Computed values

[HISS+SOC] orthorhombic Pb2SnSiO8 in Cmmm: calculated min. direct gap = 2.348 eV
[r²SCAN] orthorhombic AgLiY2Sr2Se6 in Amm2: conduction-band effective mass = 0.60 m_0
[MACE-MPA-0 (machine-learned potential)] orthorhombic Bi6Cd4O13 in Amm2: volume per atom = 16.4 Å³ per atom
[rev-vdW-DF2] orthorhombic copper indium disulfide (CuInS2) in Pmn21: calculated bandgap energy = 0.00 eV [experiment: CuInS2 (chalcopyrite, I-42d): band gap = 1.55 eV]
[PBEsol] rhombohedral Rh3Ca2As in R-3m, -1% biaxial strain in the (0001) plane: electronic DOS in a window of about ±0.2 eV centered on the Fermi energy = 0.518 states/eV per atom, strain energy per atom = 2.461 meV/atom, ⟨σ_∥⟩ (tension positive) = -2.401 GPa
[HSE06] cubic CuNiTe in F-43m, at 10 GPa: volume per atom = 15.3 Å³ per atom
[PBEsol] tetragonal Pb5SSe3Te in I4mm, -2.25% uniaxial strain along [001]: frequency of the lowest Γ-point optical mode (negative values denote imaginary frequencies) = -40.38 cm-1
[r²SCAN] rhombohedral NiIr3 in R-3m (remark: doubtful; without LO-TO splitting): maximum zone-center phonon frequency (no LO-TO splitting) = 263 cm-1
[r²SCAN] tetragonal Cu2SrO2 in I41/amd: calculated bandgap energy = 2.12 eV [experiment: optical gap = 3.34 eV (at an unstated temperature, by spectroscopic ellipsometry, on a polycrystal)]
[PBEsol] monoclinic CrNb6 in C2/m, -0.5% uniaxial strain along [100]: frequency of the lowest Γ-point optical mode (negative values denote imaginary frequencies) = 97.28 cm-1
[PET-OMAD-S (machine-learned potential)] hcp barium metal, started as hcp (remark: without LO-TO splitting): maximum zone-center phonon frequency (no LO-TO splitting) = 68 cm-1
[r²SCAN] monoclinic MgSiSb2 in Cm: ρ_calc = 4.057 g/cm^3, mean nearest-neighbour distance = 2.617 Å, lattice constant a = 14.44 Å, b = 4.326 Å, unit-cell parameter c = 7.841 Å, angle between the a and c axes of the conventional cell = 98.42 degrees